DFT results

At the GGA-PBEsol level, FeNi (Pmmn, no. 59) (ε_biax = -1% in the (001) plane) shows a calculated VBM–CBM gap of 0.00 eV.

At the rSCAN level, Si₂GeC (P-4m2, no. 115) (ε_[110] = -0.8%, uniaxial) shows an electronic density of states near the Fermi level (within about 0.2 eV) of 0.191 states/eV per atom and a ⟨vF⟩ of 5.124 10⁵ m/s.

According to PBE+D3(BJ), Zn₅S₄Se (R3m, no. 160) (ε_[11-20] = -2.25%, uniaxial) has a mh* (harmonic average over directions) of 0.410 m_e.

According to SevenNet-l3i5 (machine-learned potential), ZnHgMg₂O₄ (P4mm, no. 99) has a bulk modulus B0 of 111 GPa.

At the PBE+D3(BJ) level, pseudocubic In₂CdSe₄ (-3.6% axial strain along [100] at fixed cross-section) shows an energy difference ΔE with respect to the unstrained lattice of 5.860 meV per atom and an axial stress under uniaxial loading (tensile positive) of -1.848 GPa.

At the non-SCC DFTB (tight binding) level, α-quartz SiO2 (P3221) (+1% biaxial strain in the (0001) plane) shows an energy difference ΔE with respect to the unstrained lattice of 0.571 meV per atom and an average in-plane stress (tensile positive) of 0.729 GPa.

According to GGA-PBE, Ni₃Pd₂Pt₃Si₄ (Pm, no. 6) (ε_[001] = +0.5%, uniaxial) has a volume per atom of 13.6 Å3/atom.

At the GGA-PBE level, Ti₂HfBa₃O₉ (Pmm2, no. 25) (+2.4% equibiaxial strain in (100), other strain components zero) shows a calculated VBM–CBM gap of 2.08 eV.

According to GGA-PBEsol, hcp Cd (ε_[11-20] = +2.25%, uniaxial) has a volume per atom of 21.0 Å3/atom. In experiments on unstrained Cd (P63/mmc), the volume is 21.59 Å³/atom (diffraction).

At the GGA-PBE level, RuMo (P4/mmm, no. 123) shows an electronic density of states near the Fermi level (within about 0.2 eV) of 1.081 states/eV per atom and a ⟨vF⟩ of 5.934 10⁵ m/s.

At the r²SCAN level, TaMo3N4 (P2/m) (+2.25% uniaxial strain along [001]) shows a lattice parameter a of 4.922 Å, a b-axis lattice constant of 2.868 Å, a c-axis lattice parameter of 5.848 Å, a theoretical density of 10.56 g/cm3, an avg. NN distance rNN of 2.198 Å and a shortest Ta–X distance (X in the first shell) of 2.201 Å.

According to r2SCAN+rVV10, WTa₂CN₂ (Amm2, no. 38) (ε_[010] = +3%, uniaxial) has an electronic density of states near the Fermi level (within about 0.2 eV) of 0.136 states/eV per atom, an energy difference ΔE with respect to the unstrained lattice of 13.87 meV per atom and an axial stress under uniaxial loading (tensile positive) of 13.04 GPa.